DFT results

zinc-blende AlN, +2.25% biaxial strain in the (111) plane by GLLB-SC -> computed energy gap 5.71 eV; vs expt.: unstrained AlN (zinc blende, F-43m): band gap 5.34 eV (indirect)
hexagonal CrSi₂, +2.4% uniaxial strain along [0001], other dimensions held by GW (G0W0@PBE) -> computed energy gap 0.50 eV; vs expt.: unstrained CrSi2 (C40, P6222): band gap 0.35 eV (thermal gap, resistivity and Hall effect)
hexagonal Pr₂O₃ in #191 by HSE06 hybrid DFT -> computed energy gap 1.11 eV; vs expt.: Pr2O3 (P-3m1): band gap 3.9 eV (single crystal, optical absorption edge)
tetragonal Sr₃HfZrO₇ in #107, on the lattice of Sr3HfTiO7 by DFT (PBEsol) -> computed energy gap 3.39 eV
CsAgCl2 in P-3m1 by HSE06@PBE -> computed energy gap 4.12 eV; vs expt.: CsAgCl2 (Cmcm): optical gap 4.17 eV (powder, UV-vis spectrum)
rutile TiO₂ in #136, +0.5% biaxial strain in the (001) plane by GFN1-xTB (tight binding) -> computed energy gap 1.50 eV; vs expt.: unstrained TiO2 (rutile, P42/mnm): band gap 3.0 eV
orthorhombic Li₂SiO₃ in #36, -2.4% biaxial strain in the (100) plane by HSE06@PBE -> computed energy gap 7.47 eV
Zn4Te3S in P-43m by HSE06@PBE -> computed energy gap 1.95 eV
orthorhombic VW₂NbS₈ in #25, -0.8% biaxial strain in the (010) plane by PBE+D3(BJ) -> computed energy gap 0.00 eV
KBiO2 in R-3m, at 7.5 GPa by DFT (PBE) -> computed energy gap 0.97 eV
trigonal InGa₃S₄ in #156, +2% biaxial strain in the (0001) plane by HSE06@PBE -> computed energy gap 1.74 eV
rhombohedral SrHg₄S₅ in #166 by DFT (PBEsol) -> computed energy gap 0.00 eV